At the DFT-HSE06 level, orthorhombic Rb₂LiVSe₄ (space group Fddd, orthorhombic) shows a computed minimum direct band gap of 2.07 eV and a computed band gap with SOC of 2.06 eV.
According to DFT-r2SCAN, half-Heusler titanium cobalt antimonide has a computed minimum direct band gap of 1.93 eV and a computed band gap with SOC of 1.18 eV.
At the DFT-HSE06 level, trigonal In₃Ga₅O₉N₂ (space group P3m1, trigonal) shows a computed minimum direct band gap of 2.39 eV, a computed band gap with SOC of 2.38 eV, a mass density of 6.58 g/cc and a formation energy with respect to competing phases of 27 meV per atom.
According to SCAN, Sr2IrO4 (space group Cmce) has a computed minimum direct band gap of 0.39 eV. In experiments on Sr2IrO4 (layered perovskite, K2NiF4-derived, I41/acd), the smallest direct gap is 0.43 eV (single crystal, 10 K, spectroscopic ellipsometry).